Simulation summary

GGA-PBE run on tetragonal YC2 (I4/mmm) finished: calculated electronic band gap = 0.00 eV; vs observed: band gap 0 eV (a metal, no gap)
GGA-PBEsol run on K3As (tripotassium arsenide) (P63/mmc, #194) (remark: doubtful: the gap is so narrow that the bands may be crossed or inverted) finished: calculated electronic band gap = 0.14 eV
HSE06@PBE run on AlBNP (R3m, #160) finished: calculated electronic band gap = 1.54 eV
mBJ run on α-anhydrous beryllium sulfate, biaxially strained by -1% in the (001) plane finished: calculated electronic band gap = 10.22 eV